ZnCs₂I₄ [P2₁/m] / HSE / calculated band-gap energy: 4.2 eV
Sc3Au2Al4 [C2/m] / GGA-PBEsol / calculated band-gap energy: 0.0 eV
NaGeBiTe₃ [P3m1], +1% uniaxial strain parallel to [0001] / SCAN / calculated band-gap energy: 1.1 eV
GaAlCo₂Fe₂Ti₂ [P-4m2] / GGA-PBEsol / formation energy per atom: -0.6 eV per atom
CH6BF4N3 [R3m], at 4 GPa / HSE06+D3 / calculated band-gap energy: 7.3 eV [observed: CH6BF4N3 (R3m) at ambient pressure: optical gap = 6.42 eV (UV transmission cut-off edge)]
Ti₃Si [Fm-3m] / AM05+SOC / density of states within about 0.2 eV of the Fermi energy: 1.175 states/eV per atom / maximum site-projected spin moment: 0.713 μ_B / highest atom-resolved orbital moment mL in absolute value: 0.012 μ_B
Co₂MnCrZr₂ [Cmcm] / GGA-PBEsol (remark: doubtful) / volume per atom: 14 Å^3/atom
PdMnFe₂ [Fm-3m], pressure: 10 GPa / MS-PBEl (remark: doubtful: the cell isn't fully relaxed) / density of states within about 0.2 eV of the Fermi energy: 0.925 states/eV per atom / ⟨vF⟩: 2.652 10⁵ m/s / spin polarization near EF: -22.40 % / maximum site-projected spin moment: 2.853 μ_B